{"formula": "orthorhombic R-12", "sg": "#43", "case": "pressure: 3 GPa", "xc": "GLLB-SC", "calculated energy band gap [eV]": 8.83}
{"formula": "triclinic scandium thiophosphate", "sg": "#2", "case": "(001) in-plane biaxial strain of -2.25%, no out-of-plane cell relaxation", "xc": "DFT-LDA", "calculated energy band gap [eV]": 1.54}
{"formula": "trigonal Tl2LiCrH6", "sg": "#164", "xc": "HSE06 hybrid DFT", "calculated energy band gap [eV]": 1.17}
{"formula": "tetragonal Rb3AlF6", "sg": "#139", "case": "cell parameters taken from Cs3AlF6", "xc": "HSE06 hybrid DFT", "calculated energy band gap [eV]": 6.95}
{"formula": "monoclinic elemental sulfur", "sg": "#14", "case": "-2.4% equibiaxial strain in (100)", "measured": "unstrained S (Fddd): band gap 2.65 eV (298 K)", "xc": "HSE03", "calculated energy band gap [eV]": 3.01}
{"formula": "monoclinic C10H4Cl2N4Se4", "sg": "#14", "case": "cell parameters taken from C10H4Cl2N4S4", "xc": "rVV10", "calculated energy band gap [eV]": 0.91}
{"formula": "monoclinic C10H24P2O4", "sg": "#12", "case": "ε = +2% along [001], all other strain components zero", "xc": "HSE06+D3(BJ)", "calculated energy band gap [eV]": 4.88}
{"formula": "orthorhombic ordered GeS0.5Se0.5", "sg": "#31", "case": "+0.8% equibiaxial strain in (010)", "measured": "unstrained GeS0.5Se0.5 (alloy, Pnma): band gap 1.28 eV (optical absorption)", "xc": "GW (G0W0 from PBE)", "calculated energy band gap [eV]": 1.44}